Calculated properties

Calculations on a two-dimensional crystal of Pt3VS2Se6 with HSE06 yield a lattice parameter a of 3.609 angstrom, a unit cell dimension b of 12.18 angstrom and a vertical height h between the lowest and highest atoms of 3.124 angstrom.
Calculations on AlGa2As2Sb (Imm2) with HSE06 yield a lattice parameter a of 4.130 angstrom, a unit cell dimension b of 12.38 angstrom, a unit-cell parameter c of 5.841 angstrom, a density ρ of 4.871 g cm⁻³, an average nearest-neighbour interatomic distance of 2.492 angstrom and a mean Al–neighbor distance (4 nearest neighbors) of 2.545 angstrom.
Calculations on orthorhombic germanium monosulfide with r²SCAN+rVV10 yield a lattice parameter a of 10.60 angstrom, a unit cell dimension b of 3.607 angstrom and a unit-cell parameter c of 4.426 angstrom. Experimentally, it has a = 10.494, b = 3.642, c = 4.305 Å (orthorhombic layered, single crystal, 300 K, single-crystal XRD, on the paper's own axes).
Calculations on Pt at the Ag position in GaAgLa6 (C2/m) (1 out of 4) with PBEsol yield a lattice parameter a of 7.474 angstrom, a unit cell dimension b of 7.512 angstrom, a unit-cell parameter c of 9.230 angstrom, an average bond length at the dopant site (8 nearest neighbors) of 3.087 angstrom and a change in average atomic volume of -0.719 %.
Calculations on Ni substituting for Fe in MnFe2Co9 (P4/mmm) (12.5% Ni) with r2SCAN yield a lattice parameter a of 2.510 angstrom, a unit-cell parameter c of 21.35 angstrom, an average bond length at the dopant site (12 nearest neighbors) of 2.510 angstrom and a change in average atomic volume of -0.414 %.
Calculations on Rh at the Sc position in scandium aluminate perovskite (1 out of 8) with HSE06 yield a lattice parameter a of 5.213 angstrom, a unit cell dimension b of 7.209 angstrom, a unit-cell parameter c of 4.934 angstrom and a change in average atomic volume of 0.229 %.
Calculations on Al substituting for Si (next to 5 Hf, 3 Pd and 1 Si) in Hf2PdSi2 (C2/m) (1 in 12) with r2SCAN yield a lattice parameter a of 10.17 angstrom, a unit cell dimension b of 3.935 angstrom, a unit-cell parameter c of 9.446 angstrom, an average bond length at the dopant site (9 nearest neighbors) of 2.679 angstrom and a change in average atomic volume of 0.695 %.
Calculations on C at the N position (next to 4 Ga) in AlGa4N5 (Imm2) (1 out of 25) with r2SCAN yield a lattice parameter a of 3.163 angstrom, a unit cell dimension b of 15.86 angstrom, a unit-cell parameter c of 4.478 angstrom, an average bond length at the dopant site (4 nearest neighbors) of 1.952 angstrom and a change in average atomic volume of 0.475 %.
With r2SCAN, we obtain for CaHf3N4 (P63/mmc) a lattice parameter a of 3.229 angstrom and a unit-cell parameter c of 21.69 angstrom.
Calculations on nickel gallate (I41/amd) with PBEsol yield a lattice parameter a of 5.885 angstrom and a unit-cell parameter c of 8.316 angstrom.
Calculations on WPdP2 (P63/mmc) with r2SCAN yield a lattice parameter a of 3.415 angstrom, a unit-cell parameter c of 11.98 angstrom, a density ρ of 9.672 g cm⁻³, an average nearest-neighbour interatomic distance of 2.464 angstrom and a minimum distance between any two atoms of 2.453 angstrom.
Calculations on Ga substituting for Si in WMn2Si (P4/mmm) (1 in 8) with r2SCAN yield a lattice parameter a of 4.033 angstrom, a unit-cell parameter c of 2.957 angstrom, an average bond length at the dopant site (8 nearest neighbors) of 2.540 angstrom and a change in average atomic volume of 0.660 %.
Calculations on AlNiSc2 (Pmm2) with r2SCAN yield a lattice parameter a of 3.259 angstrom, a unit cell dimension b of 4.529 angstrom and a unit-cell parameter c of 4.804 angstrom.
Calculations on Al at the Zn position (site 3 of 4) in Zn2SSe (Pmc21) (1 out of 16) with r2SCAN yield a lattice parameter a of 3.929 angstrom, a unit cell dimension b of 6.805 angstrom, a unit-cell parameter c of 12.80 angstrom, an average bond length at the dopant site (4 nearest neighbors) of 2.384 angstrom and a change in average atomic volume of 1.248 %.
With r2SCAN, we obtain for Zn at the Ni position in BiNiAu (F-43m) (1 out of 8) a lattice parameter a of 6.226 angstrom, an average bond length at the dopant site (8 nearest neighbors) of 2.765 angstrom and a change in average atomic volume of 1.545 %.
With r2SCAN, we obtain for SnAu2BaSb (I-4m2) a lattice parameter a of 4.785 angstrom, a unit-cell parameter c of 11.74 angstrom, a density ρ of 9.536 g cm⁻³, an average nearest-neighbour interatomic distance of 2.973 angstrom and a minimum distance between any two atoms of 2.750 angstrom.
Calculations on strontium metatantalate (P-31m) with HSE06 yield a lattice parameter a of 5.312 angstrom, a unit-cell parameter c of 5.344 angstrom, a density ρ of 6.937 g cm⁻³, an average nearest-neighbour interatomic distance of 2.050 angstrom and a mean Ta–neighbor distance (6 nearest neighbors) of 1.985 angstrom.
Calculations on BeK2Rb2As2 (R-3m) with HSE06 yield a lattice parameter a of 5.771 angstrom, a unit-cell parameter c of 26.88 angstrom, a density ρ of 2.622 g cm⁻³, an average nearest-neighbour interatomic distance of 2.890 angstrom and a minimum distance between any two atoms of 2.073 angstrom.
Calculations on La2Ni3AlGe4 (P-4m2) with r2SCAN yield a lattice parameter a of 4.164 angstrom and a unit-cell parameter c of 10.20 angstrom.
With r2SCAN, we obtain for Hg at the Cd position (3-fold site) in Cd4NaAs3 (R-3m) (1 out of 16) a lattice parameter a of 4.482 angstrom, a unit-cell parameter c of 34.03 angstrom, an average bond length at the dopant site (3 nearest neighbors) of 2.636 angstrom and a change in average atomic volume of 0.412 %.
Calculations on Co at the Ni position in NiCaBa3 (R-3m) (1 out of 7) with PBEsol yield a lattice parameter a of 8.528 angstrom, a unit-cell parameter c of 10.42 angstrom, an average bond length at the dopant site (6 nearest neighbors) of 2.958 angstrom and a change in average atomic volume of -0.890 %.
Calculations on Cl at the B position in Fe5HfB2 (Immm) (dopant: Cl, 12.5%) with r2SCAN yield a lattice parameter a of 3.219 angstrom, a unit cell dimension b of 6.655 angstrom, a unit-cell parameter c of 8.510 angstrom, an average bond length at the dopant site (7 nearest neighbors) of 2.366 angstrom and a change in average atomic volume of 3.216 %.
Calculations on Ag4Cu4Ti2SeS7 (Cm) (far pair) with HSE06 yield a lattice parameter a of 24.88 angstrom, a unit cell dimension b of 7.935 angstrom, a unit-cell parameter c of 7.946 angstrom and a minimum Se–Se separation of 7.074 angstrom.
With r2SCAN, we obtain for Pd substituting for Rh (next to 3 Ir and 9 Rh) in IrRh4 (R-3m) (1 in 28) a lattice parameter a of 2.695 angstrom, a unit-cell parameter c of 33.02 angstrom, an average bond length at the dopant site (12 nearest neighbors) of 2.716 angstrom and a change in average atomic volume of 0.227 %.
With r2SCAN, we obtain for Ba6NO3F2 (C2/m) a lattice parameter a of 6.823 angstrom, a unit cell dimension b of 11.85 angstrom, a unit-cell parameter c of 6.854 angstrom, a density ρ of 5.882 g cm⁻³, an average nearest-neighbour interatomic distance of 2.724 angstrom and an angle β between the conventional lattice vectors a and c of 109.8 °.
With PBEsol, we obtain for a (010) thin film of Rh2Cr (~14 Å thick ({10-10} of the parent hexagonal lattice)) a lattice parameter a of 2.661 angstrom, a unit cell dimension b of 4.219 angstrom, an average nearest-neighbour interatomic distance of 2.587 angstrom and a vertical height h between the lowest and highest atoms of 12.16 angstrom.
Calculations on PdCs2Sb2 (C2/c) with r2SCAN yield a lattice parameter a of 7.675 angstrom, a unit cell dimension b of 15.25 angstrom and a unit-cell parameter c of 6.845 angstrom.
With r2SCAN, we obtain for Ge substituting for Sn (next to 2 Bi, 6 Sc and 4 Sn) in Sc2Sn3Bi (I41/amd) (1 in 12) a lattice parameter a of 4.286 angstrom, a unit-cell parameter c of 31.86 angstrom, an average bond length at the dopant site (12 nearest neighbors) of 3.276 angstrom and a change in average atomic volume of -1.234 %.
Calculations on Ti at the In position (site 8 of 8) in In8PAs6Sb (Cm) (1 out of 16) with r2SCAN yield a lattice parameter a of 29.31 angstrom, a unit cell dimension b of 4.323 angstrom, a unit-cell parameter c of 7.507 angstrom, an average bond length at the dopant site (4 nearest neighbors) of 2.536 angstrom and a change in average atomic volume of -0.698 %.
With r2SCAN, we obtain for Cd substituting for Ag in Ag3AuSe2 (R32) (1 in 12) a lattice parameter a of 7.382 angstrom, a unit-cell parameter c of 8.582 angstrom, an average bond length at the dopant site (8 nearest neighbors) of 2.894 angstrom and a change in average atomic volume of 0.816 %.
Calculations on RuPtNi2 (P4/mmm) with r2SCAN yield a lattice parameter a of 2.647 angstrom, a unit-cell parameter c of 7.127 angstrom, a density ρ of 13.75 g cm⁻³, an average nearest-neighbour interatomic distance of 2.561 angstrom and a minimum distance between any two atoms of 2.538 angstrom.
With r2SCAN, we obtain for Hf at the Ti position (13-fold site) in IrTi4Zr (C2/m) (1 out of 24) a lattice parameter a of 9.826 angstrom, a unit cell dimension b of 4.542 angstrom, a unit-cell parameter c of 5.594 angstrom, an average bond length at the dopant site (13 nearest neighbors) of 3.010 angstrom and a change in average atomic volume of 0.810 %.